According to DFT (r2SCAN), BaSn2O3 (R-3m) has a conduction-band density of states effective mass of 0.71 m0, a minimum directional electron effective mass of 0.37 m0, a m*_e along the heaviest axis of 0.58 m0, an energy of the next band above the CBM at the same k-point, relative to the CBM of 0.00 eV, a hole DOS mass of 0.20 m0 and a minimum eigenvalue of the hole effective-mass tensor of 0.13 m0. According to r2SCAN+rVV10, S4 Sb2 Sr1 (R-3m, rhombohedral) has a formation energy from the elements of -0.83 eV/atom. At the DFT (r2SCAN) level, Ge1 Hf1 Ir1 (Pnma, orthorhombic) shows a D_calc of 14.97 g cm⁻³, an energy relative to competing phases of -80 meV per atom, a cohesive energy of 6.71 eV/atom and a DOS at E_F of 0.61 per eV per atom. At the self-consistent phonons (a learned potential corrected by PBEsol, on DFT's structure as the potential relaxed it when warm) level, TiPd3 (I4/mmm) (temperature: 300) shows a static frequency of the softest superlattice mode at room temperature from SCPH using an interatomic potential corrected to PBEsol of 34 cm⁻¹, a static SCPH frequency of the lowest cell-doubling mode at room temperature with a PBEsol-corrected potential of 59 cm⁻¹, a static SCPH frequency of the lowest Γ-point optical mode at room temperature with a PBEsol-corrected potential of 106 cm⁻¹, a SCPH anharmonicity parameter σ for quantum nuclei at room temperature with a PBEsol-corrected interatomic potential of 0.19, a SCPH volume V at room temperature using an interatomic potential corrected to PBEsol of 14.63 Å3/atom and a F_vib(300 K) from SCPH with a PBEsol-corrected MLIP of -21.3 meV per atom. In the lab, TiPd3 (Pm-3m) shows a volume of 13.94 Å³/atom (diffraction). At the DFT-PBEsol level, Pd2 Sb1 Zn1 (Fm-3m, cubic) shows an electron-phonon-coupling-weighted log-average phonon energy of 6.7 meV, an intrinsic London penetration depth of 43 nm, a clean-limit coherence length of 316 nm, a Fermi-surface variation of the superconducting energy gap Δ of 60 % and an electron–phonon coupling constant times mean square phonon energy of 65 meV². According to DFT (r2SCAN), Ca1 H4 Y1 (P4/mmm, tetragonal) has a formation energy from the elements of -0.70 eV/atom. According to DFT (r2SCAN), B1 F4 Li1 (I41/a, tetragonal) has a volume per atom of 10.7 Å3/atom. When B1 F4 Li1 (P3121) is measured, the volume is 12.67 Å³/atom (200 K, diffraction). At the isotropic Eliashberg theory in PBEsol level, H2 P1 Zr2 (P-3m1, trigonal) shows an isotropic Migdal–Eliashberg critical temperature of 0.2 K. At the DFT (r2SCAN) level, In3 Ir1 (Pnma, orthorhombic) shows a net magnetic moment μ of 0.00 μB/atom. At the r2SCAN+rVV10 level, Ba2 H6 Ru1 (Fm-3m, cubic) shows a net magnetic moment μ of 0.00 μB/atom. At the hybrid DFT (HSE06) level, Bi3 Br3 O2 S1 (P4mm, tetragonal) shows a theoretical electronic band gap of 1.27 eV. According to r2SCAN+rVV10, I6 Ra2 Sr1 (P-62m, hexagonal) has a low-frequency dielectric constant of 9.7. According to r2SCAN, averaged at 300 K, H1 K3 Te1 (Pm-3m, cubic) has a mean hole effective mass m_h* of 1.51 m0. At the DFT (r2SCAN) level, Cs2 O2 (Cmce, orthorhombic) shows a theoretical electronic band gap of 2.27 eV. According to Boltzmann transport at a constant relaxation time (r2SCAN's bands fitted to HSE06's, with spin-orbit coupling), sulvanite-type Cu3NbTe4 (temperature: 600, bands: hse06, doping: 21) has a thermopower at 600 K for electron doping of 10²¹ cm⁻³ within the constant scattering time approximation of -119 μV K⁻¹, a conductivity effective mass m*_c at 600 K for an electron concentration of 10²¹ cm⁻³ of 1.36 m0, a N_v*K* (n-type, n = 10²¹ cm⁻³, T = 600 K) of 2.1, an n-type PF_max (600 K, τ = 10 fs) of 31.6 μW/(cm K²), a maximum n-type power factor along the best axis at 600 K (τ = 10 fs) of 31.6 μW/(cm K²) and a thermoelectric power factor (PF) anisotropy ratio, best/worst axis, with electron doping optimized for the best axis (T = 600 K) of 1.0. At the hybrid DFT (HSE06) level, β-GaS (P63/mmc, hexagonal) shows a theoretical minimum direct band gap of 2.76 eV. Experimentally, it has a smallest direct gap of 3.05 eV.